Computed values

Compound; Symmetry; Case; Theory; Remark; Result; expt.
chalcopyrite ZnGeAs2; I-42d, no. 122; +3.6% biaxial strain in the (001) plane, other dimensions held; DFT-r2SCAN; doubtful: the gap is so narrow that the bands may be crossed or inverted; theoretical direct gap Eg,dir 0.078 eV; unstrained ZnGeAs2 (chalcopyrite, I-42d): band gap 1.15 eV (300 K)
rhombohedral InGa6P7; R3m, no. 160; at 6 GPa; DFT-r2SCAN; -; theoretical direct gap Eg,dir 1.660 eV; -
trigonal Al2Ga2P3As; P3m1, no. 156; -; DFT-HSE06; -; theoretical direct gap Eg,dir 2.190 eV; -
tetragonal Mg2HgZn2Se5; I-4m2, no. 119; at 2 GPa; DFT-HSE06; -; theoretical direct gap Eg,dir 2.014 eV; -
tetragonal KGaPo2; I4/mcm, no. 140; -; HISS; -; "theoretical direct gap Eg,dir 1.489 eV; direction-averaged hole mass mh (harmonic mean) 0.481 m_0"; -
ilmenite-type CaSnO3; -; +2% biaxial strain in the (0001) plane; DFT-HSE06; -; theoretical direct gap Eg,dir 4.644 eV; -
Ga2Al3N5; I4/mmm; -; LAK; -; theoretical direct gap Eg,dir 3.807 eV; Ga2Al3N5 (alloy, P63mc): band gap 5.0 eV (film, 10 K, band-edge photoluminescence peak)
trigonal ordered In0.5Al0.5N; P3m1, no. 156; -0.8% uniaxial strain along [1-100]; DD-r²SCANH; -; theoretical direct gap Eg,dir 2.378 eV; In0.5Al0.5N (alloy, wurtzite, P63mc): optical gap 2.56 eV (film, sputtered on sapphire, degenerate n-type 10^20-10^21 cm-3, Burstein-Moss shifted)
tetragonal RbK2H2F; I4/mmm, no. 139; +1.5% biaxial strain in the (001) plane; DFT-HSE06; -; theoretical direct gap Eg,dir 4.919 eV; -
tetragonal Cu2GaAlS4; I-4, no. 82; -; DFT-r2SCAN; -; theoretical direct gap Eg,dir 1.708 eV; -
CdZn2SeTe2; P2; -; DFT (LDA); -; theoretical direct gap Eg,dir 0.374 eV; -
cubic K6OTe2; Fm-3m, no. 225; -; DD-RSH-CAM; -; theoretical direct gap Eg,dir 2.733 eV; -